Within r²SCAN, LaBr2I (P21/m) is found to have a volume of 34.3 Å³/atom.
Within PET-OMat-S (machine-learned potential), Sc$_{6}$BC (P2/c) (periodic 2/2 multilayer) is found to have a volume of 20.6 Å³/atom.
Within SOGGA, Hf2AuAl (I4/mmm) is found to have a volume of 18.1 Å³/atom.
Within MACE-MPA-0 (machine-learned potential), CrFeSiGe (P4/nmm) (1 + 1 superlattice) is found to have a volume of 11.9 Å³/atom.
ordered InSe$_{0.5}$S$_{0.5}$ (P4/nmm) (periodic 2/2 multilayer) was studied in GGA-PBEsol, where its volume equals 23.2 Å³/atom.
Within GGA-PBEsol, NiCrBaAs$_{2}$ (I$\bar{4}$m2) is found to have a volume of 19.9 Å³/atom.
Within HSE, AgCuRu$_{2}$Mg$_{4}$ (P4/mmm) (periodic 3/3 multilayer) is found to have a volume of 15.5 Å³/atom.
Within r²SCAN, LaYFe2C4 (P1) (2 + 2 superlattice) (remark: doubtful) is found to have a volume of 13.1 Å³/atom.
TaZr$_{2}$Sb (P4/mmm) was studied in OFR2, where its volume equals 20.7 Å³/atom.
Within GGA-PBEsol, ordered Na$_{0.5}$Li$_{0.5}$ScS$_{2}$ (P3m1) (periodic 2/2 multilayer) is found to have a volume of 18.7 Å³/atom.
rock-salt PbSe (Fm-3m) was studied in LDA, where its volume equals 27.4 Å³/atom. In the lab, it shows a volume of 28.71 Å³/atom (diffraction).
Within rev-vdW-DF2, 1T-ZrTe$_{2}$ (P$\bar{3}$m1) is found to have a volume of 29.7 Å³/atom.
Within PET-MAD-S 1.6 (machine-learned potential), Cd3Zn3SeSTe4 (Pm) (1 + 1 superlattice) is found to have a volume of 29.0 Å³/atom.
NiNbGe (Pnma) was studied in PET-OMat-S (machine-learned potential), where its volume equals 14.4 Å³/atom.
Within HSE, cubic antiperovskite Ca$_{3}$GeO (Pm$\bar{3}$m) is found to have a volume of 21.1 Å³/atom. Experimentally, it has a volume of 21.14 Å³/atom (diffraction).
In$_{2}$Cu$_{2}$Au$_{2}$NiCo (Pmmm) (periodic 2/2 multilayer) was studied in GGA-PBEsol (remark: not the ground state), where its volume equals 14.5 Å³/atom.